Computed values

Within PBEsol, the (110) surface plane of tetrataenite (NiFe) (film thickness 10.5 Å) is found to have a magnetic moment per atom of 1.68 μB/atom. In the lab, HfO2 (phase not stated) shows an electron affinity of 2.5 eV. The (001) surface plane of m-hafnia (film thickness 7.8 Å) was studied in PBE (remark: doubtful: the cells may differ in a second way, such as a distortion that only some of them made, so their differences needn't come from the stated change), where its E$_{vac}$ − E$_{CBM}$ equals 2.78 eV. Within HSE06@PBE, a sheet of InTeI (space group No. 14) (2 ML) is found to have a computed minimum direct band gap of 2.611 eV. Within PBEsol, the (11-20) surface of CsRbH2 (space group R-3m) (6.4 Å film) is found to have a computed minimum direct band gap of 1.962 eV. A sheet of lithium tetrachlorogallate (LiGaCl$_{4}$) (space group No. 12) (3 ML) was studied in PBE+D3(BJ), where its E$_{vac}$ − E$_{CBM}$ equals 4.49 eV. A B-for-C substitution in silicon carbide (SiC) (space group No. 119) (doped at 1 in 27, biaxially strained by +1% in the (001) plane) was studied in r2SCAN (remark: doubtful: the moment doesn't fit the electron count, so bands are partly filled on this k-mesh), where its total spin moment m$_{s}$ of the cell equals 0.784 Bohr magnetons and its largest atomic spin magnetic moment equals 0.143 Bohr magnetons. VSnSe$_{4}$ (space group No. 10) was studied in PBE, where its magnetic moment per atom equals 0.15 μB/atom. A sheet of In$_{3}$Ga$_{5}$Se$_{8}$ (space group No. 8) (layer number N = 1) was studied in PET-OMAD-S+D3(BJ) (machine-learned potential), where its energy of cleavage equals 0.47 J/m^2. In experiments on PbSe (Fm-3m), the volume is 28.45 Å³/atom (120 K, diffraction). Within r2SCAN+rVV10, lead selenide (PbSe) (space group No. 63) is found to have a mean atomic volume of 28.3 Å³/atom. TiTaNbAl9 (space group Fmm2) was studied in PBE, where its cell length a equals 5.445 Å, its b lattice parameter equals 8.616 Å and its cell length c equals 16.33 Å. Within PBE, the (11-20) surface plane of Cd$_{4}$As$_{2}$S (space group No. 156) (film thickness 8.9 Å) (remark: doubtful: it includes the strain energy of another functional's geometry) is found to have a surface energy γ of 0.19 J/m^2. The (100) surface plane of argutite (germania) (film thickness 6.6 Å) was studied in PBE+D3(BJ), where its E$_{vac}$ − E$_{VBM}$ equals 8.42 eV. Sn$_{3}$Ge$_{6}$Se$_{2}$S$_{4}$Te$_{3}$ (space group No. 8) was studied in PBE (remark: doubtful), where its directionally averaged hole effective mass (harmonic mean) equals 0.152 m_e. A sheet of Ge$_{2}$NBr (space group No. 31) (2 ML) was studied in HSE06@PBE, where its E$_{vac}$ − E$_{VBM}$ equals 5.48 eV. Within SCAN, the (100) surface plane of RbKS$_{3}$ (space group No. 36) (film thickness 7.4 Å) (remark: doubtful: it includes the strain energy of another functional's geometry) is found to have a surface energy γ of 0.30 J/m^2. A sheet of MgZnCl$_{4}$ (space group No. 12) (2 ML) was studied in PBEsol+D3(BJ), where its E$_{vac}$ − E$_{CBM}$ equals 3.54 eV.